First-principles data

HSE predicts that hexagonal BaBr2 has an electronic permittivity of 3.47, a refractive index of 1.86, a birefringence of 0.024, a reflectance below the gap of 0.091 and an electronic polarisability of 10.8 Å³ per formula unit. In experiments on BaBr2 (orthorhombic, Pnma), the refractive index is 1.75 (at 589 nm).
r²SCAN predicts that half-Heusler RhSbTi has an electronic permittivity of 17.3, an ionic permittivity of 8.44, a refractive index of 4.16, a birefringence of 0.000, a reflectance below the gap of 0.375 and an electronic polarisability of 11.5 Å³ per formula unit.
HSE predicts that Mg2NiO3 (space group C2/m) has an electronic permittivity of 3.51, a refractive index of 1.87, a birefringence of 0.010, a reflectance below the gap of 0.092 and an electronic polarisability of 6.02 Å³ per formula unit.
HSE predicts that hexagonal Cl3Gd has an electronic permittivity of 3.54, a refractive index of 1.88, a birefringence of 0.083, a reflectance below the gap of 0.094 and an electronic polarisability of 10.8 Å³ per formula unit.
HSE gives OSnSrTe (space group Pnma, #62) an electronic permittivity of 8.67, a refractive index of 2.95, a birefringence of 0.922, a reflectance below the gap of 0.243 and an electronic polarisability of 17.7 Å³ per formula unit.
HSE predicts that Ag2C2O6Zn (space group R-3, #148) has an electronic permittivity of 3.37, a refractive index of 1.84, a birefringence of 0.219, a reflectance below the gap of 0.087 and an electronic polarisability of 12.9 Å³ per formula unit.
r²SCAN gives CaFe2O4-type O4SrY2 an electronic permittivity of 3.86, an ionic permittivity of 14.9, a refractive index of 1.96, a birefringence of 0.048, a reflectance below the gap of 0.106 and an electronic polarisability of 11.9 Å³ per formula unit.
r²SCAN gives the magnesium zinc oxide Mg2ZnO3 (space group Cc, #9) an electronic permittivity of 3.21, an ionic permittivity of 3.26, a refractive index of 1.79, a birefringence of 0.008, a reflectance below the gap of 0.081 and an electronic polarisability of 7.19 Å³ per formula unit.
HSE predicts that baryte (BaO4S) has an electronic permittivity of 2.65, a refractive index of 1.63, a birefringence of 0.014, a reflectance below the gap of 0.057 and an electronic polarisability of 7.39 Å³ per formula unit. Experimentally, it has a refractive index of 1.6 (powder, rounded single value) and a size of the birefringence of 0.012 (barytes, at 589 nm, gamma minus alpha).
HSE gives Sr4Se3S (space group R-3m) an electronic permittivity of 4.54, a refractive index of 2.13, a birefringence of 0.003, a reflectance below the gap of 0.131 and an electronic polarisability of 30.6 Å³ per formula unit.
r²SCAN and r²SCAN+rVV10 predicts that the calcium magnesium telluride Ca3MgTe4 (space group P4/mmm, #123) has an electronic permittivity of 6.38, a refractive index of 2.52, a birefringence of 0.010, a reflectance below the gap of 0.187, an electronic polarisability of 37.5 Å³ per formula unit and a highest polar longitudinal frequency of 242 cm-1.
r²SCAN+U+rVV10 and HSE06 predicts that alpha-VTeO4 (space group P21/c) has an electronic permittivity of 4.47, an ionic permittivity of 7.31, a refractive index of 2.12, a birefringence of 0.127, a reflectance below the gap of 0.128 and an electronic polarisability of 9.94 Å³ per formula unit.
r²SCAN gives SrLaGaO4 (space group I4mm) an electronic permittivity of 4.21, an ionic permittivity of 22.4, a refractive index of 2.05, a birefringence of 0.039, a reflectance below the gap of 0.119 and an electronic polarisability of 11.5 Å³ per formula unit. Experimentally, SrLaGaO4 (tetragonal K2NiF4 type, I4/mmm) has an electronic permittivity of 4.05 (single crystal, along c, 10 K, far-infrared reflectance). Experimentally, SrLaGaO4 (alloy, I4/mmm) has a refractive index of 2.0189 (in the basal plane, ellipsometry at 488 nm).
HSE gives the barium cobalt oxide Ba3CoO5 (space group I4/mcm, #140) an electronic permittivity of 4.24, a refractive index of 2.06, a birefringence of 0.077, a reflectance below the gap of 0.120 and an electronic polarisability of 19.2 Å³ per formula unit.
HSE gives AgBiW2O8 (space group C2/m) an electronic permittivity of 4.82, a refractive index of 2.20, a birefringence of 0.085, a reflectance below the gap of 0.140 and an electronic polarisability of 21.5 Å³ per formula unit.
r²SCAN+U and HSE06 predicts that layered Li2MnO3 has an electronic permittivity of 4.78, an ionic permittivity of 11.3, a refractive index of 2.19, a birefringence of 0.420, a reflectance below the gap of 0.139 and an electronic polarisability of 6.57 Å³ per formula unit.
r²SCAN gives BCsF4 (space group Pnma, #62) an electronic permittivity of 1.88, an ionic permittivity of 2.88, a refractive index of 1.37, a birefringence of 0.005, a reflectance below the gap of 0.025 and an electronic polarisability of 5.77 Å³ per formula unit. In experiments on it, the refractive index is 1.36 (barite type, at 589 nm, single value).
HSE gives the calcium copper oxide CaCu3O4 (space group Cmmm, #65) an electronic permittivity of 4.64, a refractive index of 2.15, a birefringence of 0.522, a reflectance below the gap of 0.134 and an electronic polarisability of 12.6 Å³ per formula unit.
r²SCAN+U and HSE06 gives BaFeLaO6Ti (space group F-43m, #216) (remark: has imaginary modes) an electronic permittivity of 5.30, a refractive index of 2.30, a birefringence of 0.000, a reflectance below the gap of 0.155, an electronic polarisability of 17.5 Å³ per formula unit and a highest polar longitudinal frequency of 713 cm-1.
HSE predicts that the bismuth aluminum iridium oxide BiAlIrO6 (space group P-31c, #163) has an electronic permittivity of 9.51, a refractive index of 3.08, a birefringence of 0.237, a reflectance below the gap of 0.260 and an electronic polarisability of 19.2 Å³ per formula unit.
r²SCAN+rVV10 and HSE06 gives C6H12MnN8O4 (space group P-1) an electronic permittivity of 3.05, an ionic permittivity of 1.57, a refractive index of 1.75, a birefringence of 0.355, a reflectance below the gap of 0.074 and an electronic polarisability of 28.7 Å³ per formula unit.
r²SCAN and r²SCAN+rVV10 predicts that Ba6Te2Se3S (space group C2/m) has an electronic permittivity of 4.97, an ionic permittivity of 7.73, a refractive index of 2.23, a birefringence of 0.005, a reflectance below the gap of 0.145 and an electronic polarisability of 61.7 Å³ per formula unit.
r²SCAN and r²SCAN+rVV10 gives MoSeTe (space group R3m, #160) an electronic permittivity of 14.6, an ionic permittivity of 0.86, a refractive index of 3.82, a birefringence of 1.421, a reflectance below the gap of 0.342 and an electronic polarisability of 13.5 Å³ per formula unit.
r²SCAN gives Ba3N2OZn (space group P4/mmm, #123) an electronic permittivity of 5.84, an ionic permittivity of 49.2, a refractive index of 2.42, a birefringence of 0.503, a reflectance below the gap of 0.172 and an electronic polarisability of 22.8 Å³ per formula unit.
HSE predicts that Ca4N2Se (space group Cmcm, #63) has an electronic permittivity of 5.49, a refractive index of 2.34, a birefringence of 0.038, a reflectance below the gap of 0.162 and an electronic polarisability of 19.8 Å³ per formula unit.
r²SCAN and r²SCAN+rVV10 predicts that InAlSeS2 (space group Cmc21) has an electronic permittivity of 5.88, an ionic permittivity of 4.48, a refractive index of 2.42, a birefringence of 0.214, a reflectance below the gap of 0.173 and an electronic polarisability of 17.3 Å³ per formula unit.
r²SCAN and r²SCAN+rVV10 predicts that Li2C6H4O8S2·2H2O (space group P-1) has an electronic permittivity of 2.64, an ionic permittivity of 1.81, a refractive index of 1.63, a birefringence of 0.242, a reflectance below the gap of 0.057 and an electronic polarisability of 22.7 Å³ per formula unit.
r²SCAN+U and HSE06 gives the cobalt vanadium oxide Co2V2O7 (space group P2_1/c, #14) an electronic permittivity of 4.48, an ionic permittivity of 4.83, a refractive index of 2.12, a birefringence of 0.129, a reflectance below the gap of 0.128 and an electronic polarisability of 16.5 Å³ per formula unit.
r²SCAN predicts that the lanthanum yttrium copper oxide LaYCu2O4 (space group P-3m1, #164) has an electronic permittivity of 4.63, an ionic permittivity of 7.12, a refractive index of 2.15, a birefringence of 0.140, a reflectance below the gap of 0.133 and an electronic polarisability of 17.5 Å³ per formula unit.
r²SCAN predicts that perovskite O3PrSc has an electronic permittivity of 4.56, an ionic permittivity of 19.3, a refractive index of 2.14, a birefringence of 0.053, a reflectance below the gap of 0.131 and an electronic polarisability of 8.52 Å³ per formula unit. In the lab, O3PrSc (Pnma) shows a refractive index of 2.15 (film, at 400 nm, ellipsometry).
r²SCAN+U and PBEsol+U gives the calcium cobalt nitride CaCoN (space group P4/mmm, #123) an electronic permittivity of 13.1, an ionic permittivity of 7.31, a refractive index of 3.62, a birefringence of 0.215, a reflectance below the gap of 0.321 and an electronic polarisability of 8.85 Å³ per formula unit.
HSE gives Ba2HfZrO6 (space group Fm-3m) an electronic permittivity of 4.18, a refractive index of 2.05, a birefringence of 0.000, a reflectance below the gap of 0.118 and an electronic polarisability of 18.1 Å³ per formula unit.